SevenNet-l3i5 (machine-learned potential) run on chalcopyrite CuGaSe2 (space group I-42d), Tl substituting for Ga, 1 in 8 finished: substitution energy E_sub = 1.15 eV
r²SCAN+D3(BJ) run on β-InSe, atomically thin sheet, 1-layer finished: E_vac − E_CBM = 4.21 eV [measured: InSe (layered, R3m): electron affinity = 4.45 eV (few layers)]
AM05 run on Ta2Ru (space group P4/mmm), (110) surface, 9.0 Å film (remark: doubtful: it includes the strain energy of another functional's geometry) finished: E_surf = 2.85 J m-2
r²SCAN run on Co8Mn3AlGa4 (space group Pm-3m) finished: average DOS within approximately ±0.4 eV of the Fermi level = 0.755 states/eV per atom, spin polarization near the Fermi level = 5.24 %, maximum local spin moment = 3.214 μ_B, excess enthalpy over a mechanical mixture of Fm-3m Co2MnGa and Fm-3m Co2AlGa = 8.150 meV per atom
AM05 run on Ca4Bi2O (space group I4/mmm), neutral Ca vacancy (10-fold site), 35-atom cell (remark: doubtful) finished: total spin magnetic moment of the cell = 0.362 μ_B, maximum local spin moment = 0.040 μ_B
r²SCAN+D3(BJ)-ATM run on W2Se3Te (space group P2/m), sheet, 2 layers finished: IP = 4.69 eV
DFT-LDA run on trigonal Ni5Cu7 (space group P3m1), Pd atom occupying a Cu lattice site (site 1 of 7), with 14.3% palladium finished: average DOS within approximately ±0.4 eV of the Fermi level = 1.064 states/eV per atom, spin polarization near the Fermi level = -36.36 %, maximum local spin moment = 0.643 μ_B
r²SCAN+rVV10 run on Sn2Sb2STe4 (space group P-3m1), Ge substituting for Sb, 1 in 8 finished: length of lattice vector a = 4.253 angstrom, lattice parameter c = 17.28 angstrom, average distance from the dopant site to its 6 nearest neighbors = 3.036 angstrom, change in cell volume per atom = -1.771 %
r²SCAN+SOC run on orthorhombic TaPt2(110) (space group Immm), film 11.4 angstroms in thickness finished: E_surf = 1.90 J m-2
optB88-vdW run on Zr8Si (space group I4/mmm) finished: calculated bandgap energy = 0.00 eV
r²SCAN run on NaLiTe (space group P4/nmm), (100) surface, 11.2 Å film finished: E_surf = 0.43 J m-2
MACE-MPA-0 (machine-learned potential) run on ScZrS (space group P4/nmm) finished: formation energy = -1.19 eV/atom
MACE-MPA-0 (machine-learned potential) run on Ni5Si2 (space group P2/m), Au substituting for Ni (11-fold site), 1 in 20 finished: substitution energy E_sub = 1.13 eV
r²SCAN+SOC run on tetragonal NbAu2Zn3 (space group P4/mmm), neutral Nb-site vacancy, calculated in a cell of 24 atoms finished: average DOS within approximately ±0.4 eV of the Fermi level = 0.441 states/eV per atom
HSE run on rhombohedral Cd7HgS7Se (space group R3m) finished: length of lattice vector a = 4.188 angstrom, lattice parameter c = 82.08 angstrom
rev-vdW-DF2 run on tetragonal Nb2Ni2GeSi (space group P4mm), neutral Nb-site vacancy (next to 1 Ge, 4 Nb, 4 Ni and 4 Si), calculated in a cell of 24 atoms finished: average DOS within approximately ±0.4 eV of the Fermi level = 0.659 states/eV per atom
DFT-LDA run on monoclinic Ca3Ga4Al2 (space group C2/m), neutral Ca-site vacancy (12-fold site), vs. pure elements, 27 atoms/cell (remark: doubtful: it includes the strain energy of another functional's geometry) finished: ΔE_f = 2.80 eV
HSE06@PBE run on tetragonal Cs2AgBiI4Br2 (space group I4/mmm) finished: calculated bandgap energy = 1.59 eV
AM05 run on rhombohedral PbCdSTe(11-20) (space group R3m), film 4.2 angstroms in thickness finished: IP = 5.04 eV
MGGAC run on hexagonal V4AuAlC2 (space group P-6m2), neutral antisite Au on the Al sublattice, calculated in a cell of 32 atoms finished: average DOS within approximately ±0.4 eV of the Fermi level = 0.557 states/eV per atom
HSE run on rutile HfO2 finished: length of lattice vector a = 4.839 angstrom, lattice parameter c = 3.224 angstrom, ρ = 9.260 g/cm³, nearest-neighbor distance averaged over all atoms = 2.090 angstrom, average distance d_avg from Hf to the 6 nearest atoms = 2.091 angstrom [measured: HfO2 (phase not stated): density = 10.2 g/cm³]
HSE run on monoclinic PbCd5S3Se3 (space group Cm) finished: length of lattice vector a = 15.60 angstrom, b lattice parameter = 4.319 angstrom, lattice parameter c = 10.40 angstrom
BEEF-vdW run on orthorhombic Hf3CuC(110) (space group Cmcm), film 12.6 angstroms in thickness finished: average DOS within approximately ±0.2 eV of the Fermi level = 0.649 states/eV per atom
PBEsol+D3(BJ) run on Li4ZnN2 (space group R-3m), neutral N vacancy, 28-atom cell, from the pure elements (remark: doubtful: it includes the strain energy of another functional's geometry) finished: ΔE_f = 2.84 eV
r²SCAN+SOC run on Sc3GaN (space group Pm-3m), neutral Ga-on-N antisite, 35-atom cell, from the pure elements (remark: doubtful: it includes the strain energy of another functional's geometry) finished: ΔE_f = 7.95 eV
rev-vdW-DF2 run on tetragonal RhAl8(001) (space group I4/mmm), film 7.9 angstroms in thickness (remark: doubtful) finished: average DOS within approximately ±0.2 eV of the Fermi level = 0.360 states/eV per atom
optPBE-vdW run on NbSn5 (space group Pmma) finished: average DOS within approximately ±0.4 eV of the Fermi level = 0.488 states/eV per atom
WC run on monoclinic ZnBi2F8(010) (space group C2/m), film 3.7 angstroms in thickness finished: calculated bandgap energy = 4.06 eV
HSE run on trigonal Ni2Cu7(10-10) (space group P-31m), film 3.7 angstroms in thickness finished: average DOS within approximately ±0.2 eV of the Fermi level = 0.223 states/eV per atom, spin polarization near the Fermi level = -3.29 %, maximum local spin moment = 1.000 μ_B
SevenNet-0 (machine-learned potential) run on B20 CoGe finished: cell volume per atom = 12.6 A^3/atom
r²SCAN run on tetragonal Ti3MoC4(100) (space group I4/mmm), film 10.7 angstroms in thickness finished: average DOS within approximately ±0.2 eV of the Fermi level = 0.286 states/eV per atom
GGA-PBEsol run on orthorhombic Ga4PAsSb2 (space group Amm2), neutral interstitial P, vs. pure elements, 32 atoms/cell finished: ΔE_f = 1.85 eV